Compound & Symmetry & Case & Theory & Remark & Result & measured \\
\hline
B$_2$NP & R3m & - & PBE & - & cell parameter a 2.914 Å; c-axis lattice parameter 14.47 Å; theoretical density 3.118 g/cm^3; mean nearest-neighbor separation 1.694 Å; shortest interatomic distance 1.584 Å & - \\
WGe$_2$ & I4/mmm & tantalum substitutional on tungsten (Ta$_\text{W}$), 20% Ta & PBE & - & cell parameter a 3.355 Å; c-axis lattice parameter 8.327 Å; mean dopant-site bond length (CN = 10) 2.759 Å; change in average atomic volume 1.271 % & - \\
VSe2 & - & sheet, under +1.6% of biaxial strain in its plane & PBEsol & - & cell parameter a 3.313 Å; vertical height h between the lowest and highest atoms 3.119 Å & - \\
MgO & - & (001) film, about 8 Å thick & PBEsol & - & cell parameter a 2.977 Å; mean nearest-neighbor separation 2.097 Å; vertical height h between the lowest and highest atoms 6.370 Å & - \\
ordered PbSe$_{0.6}$Te$_{0.4}$ & C2/m & - & PBEsol & - & cell parameter a 14.63 Å; b lattice parameter 4.413 Å; c-axis lattice parameter 10.79 Å; theoretical density 8.369 g/cm^3; mean nearest-neighbor separation 3.081 Å; angle β between the conventional lattice vectors a and c 119.5 ° & - \\
SrLaGaO$_4$ & Imm2 & under -1.5% of biaxial strain in the (100) plane & PBEsol & - & cell parameter a 3.783 Å; b lattice parameter 3.890 Å; c-axis lattice parameter 12.30 Å & - \\
Li$_2$MgSi & P$\bar{4}$3m & phosphorus substitutional on silicon (P$_\text{Si}$), 1 in 8 & PBEsol & - & cell parameter a 6.310 Å; mean dopant-site bond length (CN = 14) 2.960 Å; change in average atomic volume -0.362 % & - \\
GaAl$_2$BP$_4$ & Pm & - & PBE & - & cell parameter a 7.479 Å; b lattice parameter 3.705 Å; c-axis lattice parameter 10.61 Å; theoretical density 2.919 g/cm^3; mean nearest-neighbor separation 2.200 Å; angle β between the conventional lattice vectors a and c 90.34 ° & - \\
ordered Bi$_2$S$_{1.5}$Se$_{1.5}$ & Pm & silicon substitutional on bismuth (Si$_\text{Bi}$) (site 7 of 8), 1 in 16 & rVV10 & - & cell parameter a 11.28 Å; b lattice parameter 4.155 Å; c-axis lattice parameter 11.99 Å; mean dopant-site bond length (CN = 7) 2.866 Å; change in average atomic volume 1.087 % & - \\
MnPd$_4$Zn & P2$_1$/m & - & PBE & not the ground state & cell parameter a 5.434 Å; b lattice parameter 4.150 Å; c-axis lattice parameter 7.972 Å & - \\
Si$_3$C$_2$ & R3m & boron substitutional on carbon (B$_\text{C}$) (site 4 of 4), 6.25% B & PBEsol & - & cell parameter a 3.110 Å; mean shortest interatomic distance from the doping site 1.645 Å; change in average atomic volume 1.065 % & - \\
hexagonal La$_2$O$_2$S & - & - & PBEsol & - & cell parameter a 4.021 Å; c-axis lattice parameter 6.879 Å; theoretical density 5.894 g/cm^3; mean nearest-neighbor separation 2.524 Å; shortest interatomic distance 2.401 Å & a = 4.051, c = 6.943 Å (hexagonal), density 5730 kg/m³ \\
FeCo & - & film with its surfaces parallel to the (110) planes, about 8 Å thick & PBEsol & - & cell parameter a 2.799 Å; b lattice parameter 3.958 Å; mean nearest-neighbor separation 2.380 Å; vertical height h between the lowest and highest atoms 5.989 Å & - \\
Ga$_2$AlN$_3$ & Cm & - & PBEsol & - & cell parameter a 16.40 Å; b lattice parameter 3.158 Å; c-axis lattice parameter 5.126 Å; angle β between the conventional lattice vectors a and c 90.03 ° & - \\
ordered CdSe$_{0.75}$S$_{0.25}$ & P$\bar{4}$3m & - & PBEsol & - & cell parameter a 6.008 Å; theoretical density 5.502 g/cm^3; mean nearest-neighbor separation 2.570 Å; avg. distance from Se to its 4 NNs 2.624 Å & - \\
NaLiTaNbO$_6$ & R3 & - & PBEsol & - & cell parameter a 5.344 Å; c-axis lattice parameter 13.76 Å & - \\
cotunnite-type CaH2 & Pnma & - & PBE & - & cell parameter a 5.902 Å; b lattice parameter 3.571 Å; c-axis lattice parameter 6.766 Å; theoretical density 1.961 g/cm^3; mean nearest-neighbor separation 2.291 Å; shortest interatomic distance 2.243 Å & a = 5.945, b = 3.592, c = 6.805 Å (powder X-ray diffraction, on the paper's own axes), density 1.902 g/cm³ (298 K) \\
FeSi-type RuSi & P2$_1$3 & - & PBEsol & - & cell parameter a 4.695 Å; theoretical density 8.289 g/cm^3; mean nearest-neighbor separation 2.387 Å; shortest interatomic distance 2.387 Å & a = 4.703 Å (FeSi type), density 8.3 g/cm³ (cubic, T^4) \\
Tl$_2$Ga$_2$SSe$_3$ & P3m1 & phosphorus substitutional on selenium (P$_\text{Se}$) (site 2 of 3), 8.33% P & PBE+D3(BJ) & - & cell parameter a 3.906 Å; c-axis lattice parameter 16.08 Å; mean dopant-site bond length (CN = 3) 2.362 Å; change in average atomic volume -1.002 % & - \\
Mg3Cd5Te8 & Amm2 & Hg substituting for Cd (site 3 of 3), 1 in 10 & PBE & - & cell parameter a 4.661 Å; b lattice parameter 9.313 Å; c-axis lattice parameter 26.24 Å; mean dopant-site bond length (CN = 4) 2.876 Å; change in average atomic volume 0.099 % & - \\
Zr$_2$CN & P$\bar{3}$m1 & - & PBE & - & cell parameter a 3.236 Å; c-axis lattice parameter 5.563 Å; theoretical density 6.861 g/cm^3; mean nearest-neighbor separation 2.323 Å; shortest interatomic distance 2.317 Å & - \\
IrCu$_6$Al & P4/mmm & gold substitutional on iridium (Au$_\text{Ir}$), 1 in 4 & PBE & - & cell parameter a 3.744 Å; c-axis lattice parameter 7.237 Å; mean dopant-site bond length (CN = 12) 2.661 Å; change in average atomic volume 0.953 % & - \\
ordered Sc$_{0.5}$Ga$_{0.5}$N & Pmmn & - & PBE & - & cell parameter a 3.114 Å; b lattice parameter 4.490 Å; c-axis lattice parameter 6.116 Å & - \\
BaAg$_2$S$_2$ & P$\bar{3}$m1 & - & PBE & - & cell parameter a 4.417 Å; c-axis lattice parameter 7.272 Å; theoretical density 5.638 g/cm^3; mean nearest-neighbor separation 2.777 Å; shortest interatomic distance 2.680 Å & a = 4.386, c = 7.194 Å (X-ray diffraction) \\